Simulation summary

We ran LAK on tetragonal Sr3Cu2Sc2O5S2 [I4/mmm] and found that its lattice constant a is 4.098 Å and its lattice constant c is 26.357 Å. Experimentally, it has a = 4.07, c = 26.02 Å (powder X-ray diffraction).

We ran LDA on defect chalcopyrite ZnIn2Te4 and found that its lattice constant a is 6.030 Å and its lattice constant c is 12.155 Å. In the lab, ZnIn2Te4 (I-4) shows a = 6.122, c = 12.24 Å (defect chalcopyrite, 298 K).

We ran r2SCANh on zircon-type DyVO4 and found that its lattice constant a is 7.105 Å and its lattice constant c is 6.256 Å. In the lab, DyVO4 (I41/amd) shows a = 7.09, c = 6.27 Å (ZrSiO4 type).

We ran r2SCAN-L on pyrite-type RhSe2 and found that its lattice constant a is 6.090 Å. As measured, RhSe2 (Pa-3) has a = 6.002 Å (pyrite, 66.7 at.% Se, X-ray powder diffraction).

When Ru3Sn7 [Im-3m] is calculated with revPBE+D3, the lattice constant a is 9.324 Å. As measured, Ru3Sn7 (Im-3m) has a = 9.35 Å (D8f).

We ran PBEsol on C15 NdPt2 and found that its lattice constant a is 7.692 Å. Measurements on NdPt2 (Fd-3m) find a = 7.694 Å (C15 Cu2Mg type).

When tetragonal LaOCl [P4/nmm] is calculated with revPBE+D3, the lattice constant a is 4.101 Å and the lattice constant c is 6.879 Å. When it is measured, a = 4.109, c = 6.865 Å (PbFCl type).

We ran vdW-DF2 on hexagonal Gd5Si3 [P63/mcm] and found that its lattice constant a is 8.701 Å and its lattice constant c is 6.663 Å. In the lab, Gd5Si3 (P63/mcm) shows a = 8.513, c = 6.421 Å (diffraction).